Simulation summary

LuNi [Pnma] / r2SCAN / formation energy -0.45 eV/atom; vs observed: formation enthalpy -95 kJ/mol, or -0.49 eV per atom (give or take 0.023, by high-temperature direct synthesis calorimetry)
MgReZr2 [Fm-3m] / PBE / net magnetic moment 0.00 μB/atom
Hf2O8SiTi [I-4m2] / r²SCAN+rVV10 / volume 11.4 Å³/atom
AuNTi3 [Pm-3m] / PBEsol (remark: the magnetic order is undecided) / largest atomic moment 0.10 μB / magnetisation 0.08 T / size of the spin polarisation at Fermi level 34 % / lead of parallel spins over the best other order 1 meV per magnetic atom
GaTa3 [Pm-3n] / r2SCAN / volume 17.2 Å³/atom
Li2HgSiTe4 [I-4] / HSE06 / net magnetic moment 0.00 μB/atom
B2MoTi2 [P4/mbm] / r2SCAN / density 6.19 g/cm³ / energy above competing phases 21 meV/atom / cohesive energy 6.19 eV/atom / states at Fermi level 0.47 per eV per atom
chalcopyrite AgFeSe2, transition: Néel / r²SCAN linear response, mean field / mean-field Néel temperature by linear response 1136 K
CdAl2Te4 [I-42m] / DD-r²SCANH with spin-orbit coupling / excess of the least direct gap over the band gap by DD-r2SCANH 0.00 eV
caesium hexafluorohafnate [P-3m1] / r2SCAN / density 5.27 g/cm³ / energy above competing phases -43 meV/atom / cohesive energy 5.16 eV/atom
F13Na14 [Fm-3m] / r2SCAN / calculated band gap 1.70 eV
Rh2Te3 [R-3c] / PBEsol, Reuss's bound at 300 K / Reuss bulk modulus at 300 K by PBEsol 106 GPa